DFT (PBEsol) run on ordered Ga0.5Al0.5N, (010)-oriented film, around 8 angstroms thick, outermost gallium swapped out for boron finished: ⟨dNN⟩ = 1.740 Å, geometric thickness (center to center of the outermost atoms) = 6.725 Å, nearest-neighbour distance from a substitution site to the rest of the slab = 1.477 Å
r2SCAN meta-GGA run on NiSn in P6/mmm finished: mean atomic volume = 17.0 A^3/atom [measured: NiSn (P63/mmc): volume = 18.18 Å³/atom (diffraction)]
HSE06 hybrid DFT run on CaLa2ThN4 in I4/mmm finished: calculated direct band gap = 1.126 eV
r2SCAN meta-GGA run on BaRuIn3 in Pm-3m, neutral In vacancy, 40-atom cell, from the pure elements finished: formation enthalpy = 2.10 eV
DFT (PBEsol) run on Pt2AgGa2 in P4/mbm, neutral Pt-on-Ag antisite, 30-atom cell, from the pure elements finished: formation enthalpy = -0.06 eV
DD-PBE0 run on LiBaInCl6 in P312, neutral Cl self-interstitial, 27-atom supercell finished: calculated ε(lowest unoccupied) − ε(highest occupied) = 3.807 eV, total spin magnetic moment of the cell = 1 μB, maximum spin magnetic moment on a single atom = 0.598 μB
HSE06 hybrid DFT run on KTlS3 in Cc, P substituting for S (next to 2 S), 1 in 24 finished: calculated widest band gap in the vicinity of the Fermi level = 1.102 eV, calculated ε(lowest unoccupied) − ε(highest occupied) = 1.102 eV, total spin magnetic moment of the cell = 1 μB, maximum spin magnetic moment on a single atom = 0.237 μB
HSE06 hybrid DFT run on MgPb4Se5 in C2/m finished: mean atomic volume = 27.6 A^3/atom
DFT (PBEsol) run on MgHg2Te3 in Imm2, Be at the Mg position, 1 out of 5 finished: substitutional energy = 1.11 eV
r2SCAN+D4+SOC run on La3Ga3Al in P-1, neutral Al-site vacancy, 28-atom supercell finished: average DOS within approximately ±0.4 eV of the Fermi level = 0.700 states/eV per atom
AM05 run on Cd2Hg3Se3Te2 in Cm, Br at the Se position (site 3 of 3), 1 out of 9 (remark: doubtful: it includes the strain energy of another functional's geometry) finished: substitutional energy = -0.21 eV
OFR2 run on NiCuSn2 in P-3m1 (remark: doubtful: it includes the strain energy of another functional's geometry) finished: formation energy per atom = -0.16 eV atom⁻¹